Simulation summary

When CrCuAl in P4/nmm is calculated with r²SCAN, the root-mean-square Fermi speed ⟨v_F²⟩^(1/2) is 2.03 10⁵ m/s, the ħω_p,a is 2.05 eV, the unscreened plasma frequency along b is 2.05 eV and the ωp (E ∥ c) is 2.13 eV.
When YPdGe in Imm2 is calculated with r²SCAN, the D_calc is 7.63 g/cc, the energy relative to competing phases is -51 meV atom⁻¹, the E_coh per atom is 5.08 eV/atom and the density of states at the Fermi level is 0.36 per eV per atom.
We ran r²SCAN on cubic Pd4H in Pm-3m and found that its D_calc is 11.34 g/cc, its energy relative to competing phases is 28 meV atom⁻¹, its E_coh per atom is 3.77 eV/atom and its density of states at the Fermi level is 1.23 per eV per atom.
When monoclinic Ba2W2N5 in P2_1/c is calculated with r²SCAN, the compression modulus is 43 GPa.
When cubic ordered ZnTe0.125Se0.875 in F-43m is calculated with r2SCAN+rVV10, the D_calc is 5.40 g/cc, the energy relative to competing phases is 13 meV atom⁻¹ and the E_coh per atom is 2.96 eV/atom.
We ran PET-MAD on the (10-12) surface plane of trigonal YMgNi2Sn2 in P-3m1 and found that its machine learning force field (MLFF) energy of nondissociative NH3 adsorption at MLFF-relaxed geometries is -1.05 eV.
When trigonal ZrSeS in P3m1 is calculated with r2SCAN+D4, the exfoliation energy (E_exf) is 13.9 meV/Å², the monolayer ionization potential is 6.216 eV, the net magnetic moment per unit area of a freestanding monolayer is 0 μB per nm², the theoretical difference between the minimum direct gap and the fundamental band gap of the freestanding monolayer is 0.50 eV and the theoretical bulk-to-monolayer band-gap widening is 0.13 eV.
We ran r2SCAN+rVV10 on Y7Pd2Te2 in Imm2 (remark: the magnetic order is undecided) and found that its maximum local magnetic moment is 0.05 μB, its spontaneous magnetization is 0.02 T, its abs((N_↑ − N_↓)/(N_↑ + N_↓)) at EF is 11 % and its E(lowest non-FM order) − E(FM) is 2 meV per magnetic atom.
We ran r²SCAN on Re3Pd in Pm-3m and found that its theoretical energy gap is 0.00 eV.
When trigonal Ge5Te6 in P-31c is calculated with r²SCAN, the elastic shear modulus is 16 GPa and the Young's modulus is 39 GPa.
When trigonal manganese antimonate in P321 is calculated with HSE, the magnetic moment is 0.00 μ_B/atom. Experiment gives it a saturation moment per atom of 0.5444 μB (trigonal chiral layered, powder, in a saturating field, 2.4 K, pulsed-field magnetisation).
We ran r2SCAN+rVV10 on orthorhombic ordered Mg0.5Zn0.5Te0.5Se0.5 in I2_12_12_1 and found that its elastic shear modulus is 20 GPa and its Young's modulus is 52 GPa.
We ran r²SCAN on MnFe3Al2 in Cmmm and found that its magnetic moment is 1.71 μ_B/atom.
When the (101) surface of ThNi in Pnma is calculated with r²SCAN (remark: on (101), with the saddle 0.22 eV below the gas), the r²SCAN barrier height Eb for dissociative chemisorption of gaseous NH3 is 0.00 eV.
When tetragonal Ta9VO25 in I-4 is calculated with r²SCAN, the elastic shear modulus is 83 GPa and the Young's modulus is 216 GPa.
We ran RPBE on the (20-1) surface plane of triclinic Pd4Ge in P-1 and found that its work function φ is 4.68 eV.
When hexagonal Sc3RhAl3Ge2 in P-62m is calculated with r2SCAN+rVV10, the D_calc is 4.97 g/cc, the energy relative to competing phases is -43 meV atom⁻¹, the E_coh per atom is 5.14 eV/atom and the density of states at the Fermi level is 0.30 per eV per atom.
When orthorhombic La2(CN2)NCl in Cmmm is calculated with r2SCAN+rVV10, the formation energy per atom is -1.64 eV/atom.
We ran r²SCAN on L12 ScPt3 in Pm-3m and found that its compression modulus is 219 GPa.
When monoclinic Ba3Si2As4 in C2/c is calculated with HSE, the mean atomic volume is 30.6 Å³/atom. When it is measured, the volume is 30.00 Å³/atom (diffraction).
We ran RPBE on the (105) surface plane of tetragonal Fe3Ni2 in P4/mmm and found that its E_ads of OH (RPBE) is -0.68 eV, its Cl adsorption energy (RPBE) is -1.41 eV and its ΔE(*Cl) − ΔE(*OH) (GGA-RPBE) is -0.724 eV.
We ran r²SCAN on orthorhombic LiRh2Zn3 in Cmmm and found that its elastic shear modulus is 56 GPa and its Young's modulus is 148 GPa.
When the (001) surface plane of tetragonal ScPd5Ge in P4/mmm is calculated with RPBE, the H adsorption energy (RPBE) is -0.32 eV.
We ran r²SCAN on the neutral point defect V_{Ag} in orthorhombic GdAg2Au in Pmmn and found that its M_tot(with vacancy) − M_tot(pristine) is 0.03 μB.
When orthorhombic Ba3In4Bi4 in Immm is calculated with HSE06 with spin-orbit coupling, the Eg(HSE06) − Eg(HSE06+SOC) is 0.00 eV.
We ran r²SCAN on the (201) surface plane of tetragonal SrRhPtSn2 in P4/nmm and found that its work function φ is 3.63 eV.
We ran r²SCAN on monoclinic Ca2Rh3Ga9 in C2/c and found that its D_calc is 7.20 g/cc, its energy relative to competing phases is -34 meV atom⁻¹, its E_coh per atom is 3.94 eV/atom and its density of states at the Fermi level is 0.35 per eV per atom.
When the (100) surface of SrPd2Al5 in Immm is calculated with r²SCAN, the specific surface energy is 1.26 J/m^2.
We ran r2SCAN+rVV10 on the (010) surface plane of monoclinic Sr2CdWO6 in P2_1/c and found that its ionization potential (IP) is 6.18 eV.
We ran r2SCAN+U on tetragonal Bi2NiO6 in P4_2/mnm and found that its compression modulus is 154 GPa.
When hexagonal HfRhGa in P-62m is calculated with r²SCAN, the compression modulus is 158 GPa.
When the (130) surface plane of tetragonal Hf3Ge in P4_2/n is calculated with r²SCAN, the work function φ is 3.69 eV.